Plasma energy: calculated and measured

C40 NbSi2. Calculations give 3.44 eV with DFT (r2SCAN). Experiment gives 2.3 eV (Drude fit to optical constants).

2H-TaS2. Calculations give 3.08 eV with r2SCAN, from the Fermi surface, 3.172 eV with PBE+D3(BJ), 2.31 eV with r2SCAN+rVV10, from the optical spectrum and 3.08 eV with r2SCAN, from the optical spectrum. Experiment gives 2.98 eV (roughly, in the basal plane, from the integrated optical conductivity, on a single crystal).

fcc Al. Calculations give 12.2 eV with TM, 12.45 eV with DFT (PBE), 12.49 eV with vdW-DF, 12.34 eV with DFT (r2SCAN) and 12.58 eV with DFT (LDA). Experiment gives 15.3 eV (Drude fit to optical data).

Au (Fm-3m). Calculations give 8.93 eV with DFT (PBEsol), 8.765 eV with DFT (PBE), 8.739 eV with GAM, 9.053 eV with SCAN and 9.139 eV with DFT (r2SCAN). Measurements give 8.9 eV (Drude fit with constant interband permittivity).

SrFe2As2 (I4/mmm). Calculations give 2.939 eV with DFT (PBEsol) and 0.98 eV with DFT (r2SCAN). In the lab it is 1.72 eV (in the basal plane, optical reflectivity), 2.16 eV (in the basal plane, for the total of two Drude terms, at 300 K, by spectroscopic ellipsometry, on a single crystal) and 1.5 eV (single crystal, in the basal plane, low-frequency Drude component, above the spin density wave transition, approximate, optical reflectance).

α-Co (P63/mmc). Calculations give 6.346 eV with DFT (PBEsol), 6.283 eV with DFT (PBE) and 7.16 eV with DFT (r2SCAN). In the lab it is 3.97 eV (Drude fit by eye to infrared optical constants).

stage-1 LiC6. Calculations give 5.89 eV with DFT (r2SCAN) and 5.89 eV with r2SCAN, from the Fermi surface. Measurements give 5.5 eV (in the basal plane, optical reflectance).

V (Im-3m). Calculations give 8.238 eV with r2SCAN+rVV10, 8.207 eV with DFT (r2SCAN), 8.43 eV with DFT (PBEsol), 8.072 eV with DFT (PBE) and 7.955 eV with BLYP. Measurements give 5.29 eV (from infrared Drude fit, optical).

parkerite-type Rh3Bi2Se2. Calculations give 2.23 eV with DFT (r2SCAN). Experiment gives 3.47 eV (single crystal, in the basal plane, 295 K).

EuFe2As2 (I4/mmm). Calculations give 1.33 eV with DFT (r2SCAN). Measurements give 1.74 eV (single crystal, in the basal plane, 295 K, Drude-Lorentz fit of ab-plane optical conductivity).

Pd (Fm-3m). Calculations give 7.285 eV with DFT (r2SCAN), 7.463 eV with DFT (PBEsol), 7.037 eV with DFT (PBE), 7.497 eV with LDA (VWN) and 7.412 eV with SCAN. Measurements give 5.46 eV (Drude fit by eye to infrared optical constants).

rock-salt CeS. Calculations give 3.75 eV with DFT (r2SCAN). In the lab it is 4.83 eV (single crystal, unscreened, from low-energy Drude fit, reflectivity).